| crystal | symmetry | theory | remark | result | observed |
|---|---|---|---|---|---|
| CuLa<sub>2</sub> | I4/mcm | PET-OMat-S (machine-learned potential) | - | C<sub>44</sub> 13.71 GPa; Poisson's ratio ν<sub>H</sub> in the Hill approximation 0.369; longitudinal sound velocity v<sub>l</sub> (polycrystalline) 2.808 km/s; aggregate shear-wave velocity V<sub>S</sub> 1.278 km/s; elastic Debye temperature θ<sub>D</sub> 140.6 K | - |
| Pd<sub>2</sub>SnZr | P6<sub>3</sub>/mmc | PET-OMAD-S (machine-learned potential) | - | C<sub>44</sub> 47.91 GPa; Poisson's ratio ν<sub>H</sub> in the Hill approximation 0.342; longitudinal sound velocity v<sub>l</sub> (polycrystalline) 4.701 km/s; aggregate shear-wave velocity V<sub>S</sub> 2.307 km/s; elastic Debye temperature θ<sub>D</sub> 293.6 K | Pd2SnZr (I4/mmm): Debye temperature = 197 K (polycrystal, calorimetric, T³ term of the low-temperature specific heat) |
| AsLi<sub>2</sub>S<sub>4</sub>Zn | I-42m | PET-OMAD-S (machine-learned potential) | doubtful: the cell is unstable against strain in DFT | C<sub>44</sub> 13.27 GPa; Poisson's ratio ν<sub>H</sub> in the Hill approximation 0.386; longitudinal sound velocity v<sub>l</sub> (polycrystalline) 4.476 km/s; aggregate shear-wave velocity V<sub>S</sub> 1.929 km/s; elastic Debye temperature θ<sub>D</sub> 238.6 K | - |
| C<sub>4</sub>Ti<sub>4</sub>V | I4/m | PET-OMat-S (machine-learned potential) | - | C<sub>44</sub> 123.2 GPa; Poisson's ratio ν<sub>H</sub> in the Hill approximation 0.217; longitudinal sound velocity v<sub>l</sub> (polycrystalline) 8.949 km/s; aggregate shear-wave velocity V<sub>S</sub> 5.380 km/s; elastic Debye temperature θ<sub>D</sub> 795.4 K | - |
| ordered In<sub>0.2</sub>Ga<sub>0.8</sub>Sb | I-4m2 | PBEsol | - | C<sub>44</sub> 34.82 GPa; Poisson's ratio ν<sub>H</sub> in the Hill approximation 0.263; empirical-model Hv 4.181 GPa; longitudinal sound velocity v<sub>l</sub> (polycrystalline) 3.923 km/s; aggregate shear-wave velocity V<sub>S</sub> 2.223 km/s; elastic Debye temperature θ<sub>D</sub> 237.6 K | - |
| ScAgS2 | P3m1 | PET-MAD-S 1.6 (machine-learned potential) | - | C<sub>44</sub> 7.37 GPa; Poisson's ratio ν<sub>H</sub> in the Hill approximation 0.384; longitudinal sound velocity v<sub>l</sub> (polycrystalline) 4.687 km/s; aggregate shear-wave velocity V<sub>S</sub> 2.034 km/s; elastic Debye temperature θ<sub>D</sub> 248.0 K | - |
| Al<sub>2</sub>IrV | P4/mmm | PET-OMAD-S (machine-learned potential) | - | C<sub>44</sub> 102.7 GPa; Poisson's ratio ν<sub>H</sub> in the Hill approximation 0.413; longitudinal sound velocity v<sub>l</sub> (polycrystalline) 4.959 km/s; aggregate shear-wave velocity V<sub>S</sub> 1.911 km/s; elastic Debye temperature θ<sub>D</sub> 268.5 K | - |
| Cd<sub>2</sub>InLiSe<sub>4</sub> | I-42m | PET-MAD-S 1.6+D3(BJ) (machine-learned potential) | - | C<sub>44</sub> 22.52 GPa; maximum zone-centre phonon frequency ω<sub>max</sub> of the modelled cell 345.4 cm⁻¹; Poisson's ratio ν<sub>H</sub> in the Hill approximation 0.340; longitudinal sound velocity v<sub>l</sub> (polycrystalline) 3.480 km/s; aggregate shear-wave velocity V<sub>S</sub> 1.715 km/s; elastic Debye temperature θ<sub>D</sub> 191.2 K | - |
| C<sub>3</sub>Mo<sub>2</sub>TiV<sub>3</sub> | P3m1 | MACE-MPA-0 (machine-learned potential) | - | C<sub>44</sub> 56.77 GPa; Poisson's ratio ν<sub>H</sub> in the Hill approximation 0.338; longitudinal sound velocity v<sub>l</sub> (polycrystalline) 7.440 km/s; aggregate shear-wave velocity V<sub>S</sub> 3.677 km/s; elastic Debye temperature θ<sub>D</sub> 539.1 K | - |
| AlBGa<sub>2</sub>N<sub>4</sub> | P-42m | PET-OMAD-S (machine-learned potential) | - | C<sub>44</sub> 177.6 GPa; Poisson's ratio ν<sub>H</sub> in the Hill approximation 0.244; empirical-model Hv 20.66 GPa; longitudinal sound velocity v<sub>l</sub> (polycrystalline) 8.940 km/s; aggregate shear-wave velocity V<sub>S</sub> 5.205 km/s; elastic Debye temperature θ<sub>D</sub> 809.3 K | - |
| InO<sub>3</sub>Sc | R3c | PET-MAD-S 1.6 (machine-learned potential) | - | C<sub>44</sub> 80.89 GPa; Poisson's ratio ν<sub>H</sub> in the Hill approximation 0.307; longitudinal sound velocity v<sub>l</sub> (polycrystalline) 7.033 km/s; aggregate shear-wave velocity V<sub>S</sub> 3.709 km/s; elastic Debye temperature θ<sub>D</sub> 536.0 K | - |
| AlIrMgZr | F-43m | LDA | - | C<sub>44</sub> 105.2 GPa; Poisson's ratio ν<sub>H</sub> in the Hill approximation 0.316; longitudinal sound velocity v<sub>l</sub> (polycrystalline) 5.339 km/s; aggregate shear-wave velocity V<sub>S</sub> 2.772 km/s; elastic Debye temperature θ<sub>D</sub> 366.2 K | - |